First-principles data

| Crystal | Symmetry | Case | Functional | Remark | Theoretical band gap [eV] | expt. |
|---|---|---|---|---|---|---|
| Mg2Zn5STe6 | R3m, rhombohedral | - | LC-ωPBE+SOC | - | 5.7 | - |
| NaLiCdSnTe4 | I-4, tetragonal | - | PBEsol | - | 1.3 | - |
| In3AuBi4 | I-42m | on the lattice of In3AuSb4 | HSE06 | - | 0.0 | - |
| Be2Cd3STe4 | R3m | - | DSH | - | 1.6 | - |
| KLiTe | P4/nmm, tetragonal | - | HSE06 | - | 3.3 | - |
| Sr2ScNbO6 | Fm-3m | on the lattice of Ba2ScNbO6 | LDA | - | 2.6 | - |
| ZnTaN2 | P4/mmm, tetragonal | on the lattice of MgTaN2 | AM05+SOC | - | 0.0 | - |
| TiHfTaGe6 | P2, monoclinic | at 4.5 GPa | HSE06 | - | 0.0 | - |
| MgHg3S3Te | Pmn21, orthorhombic | - | HSE06 | - | 1.2 | - |
| ZnHg4SSeTe3 | Cm | - | WC | - | 0.0 | - |
| Y3Hg2Ga | P4/mmm, tetragonal | on the lattice of Y3Au2Ga | PBEsol | - | 0.0 | - |
| gamma-InSe | R3m | - | DD-RSH-CAM | - | 1.5 | band gap 1.25 eV (γ, single crystal, 298 K, PL peak energy, exfoliated multilayer flake about 20 nm thick, photoluminescence) |
| BaScCu2Si2 | P-3m1 | - | HISS | - | 0.0 | - |
| SnSe2O6 | P21/c, monoclinic | -1.2% biaxial strain in the (100) plane | r²SCANh | - | 4.8 | - |
| TiV2C2 | C2/m, monoclinic | - | HSE12s | - | 0.0 | - |
| Ti2N (dititanium nitride) | P-3m1, trigonal | on the lattice of Hf2N | HSE12s | - | 0.0 | - |
| Ca2BiSbO6 | R3, rhombohedral | - | GW (G0W0@PBEsol) | - | 3.8 | - |
| Mn5Hg3S8 | P3m1, trigonal | - | HSE06 | not the ground state | 1.2 | - |
| SnSi6C7 | R3m | - | TASK | - | 1.3 | - |
| Sc6AlN7 | Immm | - | HSE12s | - | 1.3 | - |
| Zn2SeTe | P-4m2, tetragonal | - | r²SCAN+D4 | - | 1.5 | ZnSe0.5Te0.5 (alloy, F-43m): band gap 2.12 eV |
| MgWO4 (magnesium tungstate) | I41/a, tetragonal | - | HSE06 | - | 4.1 | MgWO4 (wolframite, monoclinic, P2/c): band gap 4.06 eV |
| Sr3Hf2TiPt6 | Cmmm, orthorhombic | - | HSE06 | - | 0.0 | - |
| zinc-blende indium nitride | - | -4.5% biaxial strain in the (110) plane, other dimensions held | HSE06 | - | 0.8 | unstrained InN (zincblende, F-43m): band gap 0.61 eV (direct) |